[PBE] Sn3Se5S, 2D sheet, -1% biaxial strain in its plane: hole effective mass mh* harmonically averaged over directions = 0.406 m0, strain-induced change in total energy = 2.337 meV atom⁻¹, mean in-plane 2D stress (positive = tensile) = -0.800 N/m
[r²SCAN+rVV10] MoWSe2Te2 (P2_1/m), +1.6% biaxial strain in the (001) plane: average DOS within approximately ±0.4 eV of the Fermi level = 0.279 states/eV per atom
[rigid-ion Morse (force field)] Cu2O (Pn-3m), +4.5% shear strain between [001] and [110] (remark: without LO-TO splitting): ω_max(Γ) = 707 cm^-1; vs experimental value: unstrained Cu2O (cuprite, Pn-3m): highest zone-centre phonon = 605 cm⁻¹ (single crystal, infrared reflectance with Kramers-Kronig transformation)
[PBEsol] HfKCsF6 (P3m1) (remark: doubtful): hole effective mass mh* harmonically averaged over directions = 8.761 m0